Calculated properties

When Li2RuNbO6 (Pc) is calculated with HSE06, the calculated direct gap Eg^dir is 2.13 eV. We ran a learned potential, at 300 K with vibrations, on a structure that the potential relaxed and DFT didn't on beta-Ge3N4 and found that its volume at 300 K from a machine-learned potential including vibrational effects is 12.29 Å³ per atom. We ran r2SCAN on Mg2ScNbO6 (R3) and found that its mass per unit volume is 4.28 g/cm^3, its formation energy with respect to competing phases is 21 meV/atom and its cohesive energy (E_coh) is 6.29 eV per atom. When V5B2As (I4/mcm) is calculated with r2SCAN, the mass per unit volume is 6.51 g/cm^3, the formation energy with respect to competing phases is -55 meV/atom, the cohesive energy (E_coh) is 5.60 eV per atom and the DOS at EF is 0.33 per eV per atom. We ran r2SCAN on the Na2Se2O7 (110) surface (C2/c) and found that its surface energy per unit area is 0.25 J/m². When Fe2MoO6 (R3m) is calculated with r²SCAN+U, the magnetization allowing for noncollinear spins is 0.00 T and the net moment per magnetic atom from an unconstrained noncollinear calculation is 0.00 μ_B. When SbF3 (P4212) (no spin) is calculated with r2SCAN, the calculated VBM–CBM gap is 4.18 eV. As measured, SbF3 (Ama2) has an optical gap of 4.3 eV (UV-vis-NIR absorption edge). When Co2RuSb4 (C2/m) is calculated with r²SCAN+rVV10, the ΔHf is -0.04 eV per atom. We ran r2SCAN on the (001) surface of orthorhombic BaSi2 (Pnma) and found that its surface energy per unit area is 0.48 J/m². When Sc2GaTiO6 (Pna21) is calculated with HSE06, the atomic volume is 11.6 Å³ per atom. We ran r²SCAN+rVV10 on VSb3S6 (P21/m) and found that its mass per unit volume is 4.34 g/cm^3, its formation energy with respect to competing phases is 27 meV/atom and its cohesive energy (E_coh) is 3.71 eV per atom. When YH2IO6 (P21/c) is calculated with HSE06, the calculated VBM–CBM gap is 4.49 eV. We ran r2SCAN on Ca3CSe (R3c) and found that its calculated VBM–CBM gap is 0.49 eV. When Hg2MnF6 (P21/c) is calculated with r²SCAN+U+rVV10, the atomic volume is 13.5 Å³ per atom. We ran r2SCAN on Mo3N4 (P-31m) and found that its atomic volume is 10.7 Å³ per atom. When Zr3TaMo2B2N4 (Amm2) is calculated with r2SCAN, the shear modulus of elasticity is 179 GPa and the elastic modulus is 446 GPa.